{"compound": "NiSrH6(11-20) surface", "space_group": "R-3m, #166", "system": "4.7 Å film", "method": "BEEF-vdW", "theoretical smallest direct gap [eV]": 3.260}
{"compound": "AlIn5P2As4", "space_group": "P3m1, #156", "system": "tellurium-on-phosphorus substitution (Te_P) (next to 3 Al and 1 In), 1 in 8", "method": "r2SCAN+D3(BJ)", "remark": "doubtful", "substitution energy [eV]": 0.5}
{"compound": "CaSrNI", "space_group": "P63mc, #186", "system": "neutral missing calcium atom (v_Ca), 32-atom cell", "method": "DFT (r2SCAN)", "mean outward shift of the defect site's first shell of neighbours [Å]": 0.256, "largest shift of a host atom [Å]": 0.258}
{"compound": "ZrCdTlF7", "space_group": "Cmcm, #63", "system": "zinc-on-cadmium substitution (Zn_Cd), 1 in 4", "method": "hybrid DFT (HSE06)", "substitution energy [eV]": -0.1}
{"compound": "Ag2CsCl3", "space_group": "Cmcm, #63", "method": "DFT (PBEsol)", "remark": "doubtful", "hole mass (harmonic mean over directions) [m_e]": 1.812}
{"compound": "CSiO4", "space_group": "P21", "system": "neutral O vacancy (site 3 of 4), 24-atom cell, from the pure elements", "method": "DFT (PBEsol)", "formation energy [eV]": 4.9}
{"compound": "Al2GaMn(100) surface", "space_group": "I4/mmm, #139", "system": "3.7 Å film", "method": "DFT (PBEsol)", "density of states within about 0.2 eV of the Fermi level [states/eV per atom]": 0.730, "spin polarisation near the Fermi level [%]": -46.52, "largest spin moment on one atom [μB]": 1.010}
{"compound": "ZrTl2Br6", "space_group": "C2/m, #12", "method": "DFT (r2SCAN)", "theoretical smallest direct gap [eV]": 2.970}
{"compound": "Ni2Ge", "space_group": "P63/mmc, #194", "system": "tin-on-germanium substitution (Sn_Ge), 1 in 12", "method": "DFT (r2SCAN)", "lattice constant a [Å]": 4.004, "lattice constant c [Å]": 5.050, "mean distance from the doped site to its 11 nearest neighbours [Å]": 2.588, "change in volume per atom [%]": 1.566}
{"compound": "RhRuHf2", "space_group": "P4/mmm, #123", "method": "vdW-DF3-opt2", "remark": "without LO-TO splitting", "highest zone-center phonon frequency [cm-1]": 186}
{"compound": "SnMgP", "system": "slab cut parallel to the (100) plane, about 9 Å thick (on the ordered crystal's own axes)", "method": "DFT (LDA)", "remark": "doubtful", "density of states within about 0.2 eV of the Fermi level [states/eV per atom]": 0.302}
{"compound": "MgLi3O", "space_group": "R-3m, #166", "method": "AM05+U", "density of states within about 0.4 eV of the Fermi level [states/eV per atom]": 0.409}
{"compound": "Al7CuPt4", "space_group": "R3m, #160", "system": "neutral copper antisite on the aluminum site (Cu_Al) (site 1 of 7), 48-atom cell, from the pure elements", "method": "hybrid DFT (HSE06)", "remark": "doubtful: it includes the strain energy of another functional's geometry", "formation energy [eV]": 1.6}
{"compound": "In2S3", "space_group": "Cc, #9", "method": "hybrid DFT (HSE06)", "volume [Å³/atom]": 27, "measured": "In2S3 (R-3c): volume = 21.83 Å³/atom (diffraction)"}
{"compound": "PtRh3", "space_group": "P4/mmm, #123", "method": "hybrid DFT (HSE06)", "density of states within about 0.2 eV of the Fermi level [states/eV per atom]": 0.806, "mean Fermi velocity [10⁵ m/s]": 6.688}
{"compound": "ZnNi5Sc4", "space_group": "P4/mmm, #123", "method": "PET-OMat-S (machine-learned potential)", "bulk modulus [GPa]": 110}